DFT results

[r2SCAN meta-GGA] Hf2Zr3In in P4/mmm, tetragonal: D_calc = 9.058 g/cc, average nearest-neighbor distance ⟨dNN⟩ = 3.163 Å, cell length a = 3.166 Å, c = 13.64 Å, average In-site bond length (12 nearest neighbors) = 3.194 Å
[PBE0] Fr2PI5 in I4mm, tetragonal: theoretical band gap Eg = 3.27 eV
[r2SCAN meta-GGA] BeZn4Se3Te2 in Imm2, -1% uniaxial strain along [010]: ΔE vs. the undeformed cell = 0.632 meV/atom, uniaxial stress (tension positive) = -0.855 GPa
[DFT (PBEsol)] Sc2InAlN4 in C2/m, monoclinic: lowest zone-center optical phonon frequency (negative if imaginary) = 149.1 1/cm, average high-frequency dielectric constant = 8.445, isotropically averaged refractive index n(λ → ∞) = 2.906
[DFT-LDA] CaCoGeSi2 in I4mm, tetragonal: average DOS within approximately ±0.2 eV of the Fermi level = 0.356 states/eV per atom
[r2SCAN+rVV10] Tl2ZrBr6 in R-3, rhombohedral: cell length a = 7.467 Å, c = 17.75 Å, D_calc = 5.692 g/cc, average nearest-neighbor distance ⟨dNN⟩ = 2.783 Å, avg. distance from Tl to its 9 NNs = 3.567 Å
[r2SCAN meta-GGA] rock-salt strontia in Fm-3m, cubic, +0.75% uniaxial strain along [001]: D_calc = 4.960 g/cc, average nearest-neighbor distance ⟨dNN⟩ = 2.581 Å, d_min(Sr–first shell) = 2.581 Å, largest Sr–ligand distance in the first coordination shell = 2.604 Å, ⟨ε⊥⟩ = -0.153 % [lab value: unstrained SrO (cubic, Fm-3m): density 5.1 g/cm³ (298 K)]
[MACE-MPA-0 (machine-learned potential)] LaRh2Ge2 in I4/mmm, tetragonal: heat of formation = -0.92 eV/atom
[r2SCAN meta-GGA] Pd5Sn in R32, on the lattice of Au5Sn: lowest zone-center optical phonon frequency (negative if imaginary) = 23.60 1/cm
[DFT (PBEsol)] SnSi4O9 in C2, monoclinic: εs = 15.3
[DFT (PBEsol)] Mg3HfZr2Ir3Al3 in Imm2: aggregate shear-wave velocity VS = 2.653 km s⁻¹, Debye temperature from elastic constants = 348.6 K
[mBEEF] CaIrO3-type magnesium metagermanate: average volume per atom = 9.1 Å³ per atom [lab value: MgGeO3 (C2/c): volume 10.88 Å³/atom (293 K, diffraction)]
[DFT-LDA] Au2CrO2 in P-3m1, trigonal, -1% biaxial strain in the (0001) plane (remark: doubtful): average DOS within approximately ±0.2 eV of the Fermi level = 0.526 states/eV per atom
[r2SCAN meta-GGA] Zr2MoC2N in P-3m1, trigonal: c-axis resistivity–mean free path product = 32.40 10⁻¹⁶ Ω m²
[r2SCAN meta-GGA] Cu4Sn in I4/m, tetragonal, +1.6% biaxial strain in the (001) plane, other dimensions held: average DOS within approximately ±0.2 eV of the Fermi level = 0.248 states/eV per atom, ΔE vs. the undeformed cell = 5.641 meV/atom, mean in-plane normal stress in the tension-positive convention = 3.947 GPa
[LAK] Al4P3N in P-43m, cubic: hole eff. mass (directional harmonic avg.) = 0.447 m_0, mixing energy relative to AlP and AlN in the F-43m structure = 207.2 meV/atom
[MACE-MPA-0 (machine-learned potential)] Ga5AlN4Sb2 in Pmm2: lowest zone-center optical phonon frequency (negative if imaginary) = -239.9 1/cm
[PET-MAD-S 1.6 (machine-learned potential)] D1a TiCu4 (remark: without LO-TO splitting): ω_max(Γ) = 277 1/cm
[vdW-DF-cx] CdZn4Se4Te in Imm2, orthorhombic, at 2 GPa: theoretical minimum direct band gap = 0.636 eV
[PET-MAD-S 1.6 (machine-learned potential)] InGaF6 in R-3, rhombohedral (remark: without LO-TO splitting): ω_max(Γ) = 618 1/cm
[r2SCAN meta-GGA] RhPt2Ge2 in P-3m1, trigonal: average DOS within approximately ±0.2 eV of the Fermi level = 0.520 states/eV per atom
[DFT (PBEsol)] Cd2SnGeAs4 in I-42m, tetragonal: average volume per atom = 26.5 Å³ per atom
[vdW-DF2] LaAgOSe in P4/nmm, tetragonal, +2% uniaxial strain along [001], other dimensions held: theoretical band gap Eg = 1.00 eV
[HSE06 hybrid DFT] NbNiGe in P-62m, hexagonal: theoretical band gap Eg = 0.00 eV
[rVV10] fluorite-type nickel disilicide, +2.25% biaxial strain in the (110) plane: average volume per atom = 14.1 Å³ per atom [lab value: unstrained NiSi2 (Fm-3m): volume 13.17 Å³/atom (diffraction)]
[B3PW91] Li2Ge2AsP in Pm, monoclinic (remark: doubtful): theoretical band gap Eg = 1.00 eV
[SCAN+rVV10] LaPdSb in F-43m, cubic: theoretical minimum direct band gap = 1.103 eV
[r2SCAN meta-GGA] CdScS2 in R-3m, rhombohedral, on the lattice of MgScS2: average nearest-neighbor distance ⟨dNN⟩ = 2.585 Å, average Cd-site bond length (6 nearest neighbors) = 2.651 Å
[HSE06 hybrid DFT] Rb2TeCl2Br4 in I4/m, tetragonal: lowest zone-center optical phonon frequency (negative if imaginary) = -25.07 1/cm
[DFT-LDA] Ca3GeS4 in Pmm2, orthorhombic: average volume per atom = 21.4 Å³ per atom
[HSE06 hybrid DFT] Hf2Co in I4/mcm, tetragonal: average volume per atom = 17.9 Å³ per atom
[vdW-DF3-opt2] CsK2BiO4 in I-42m, at 5 GPa: average volume per atom = 19.5 Å³ per atom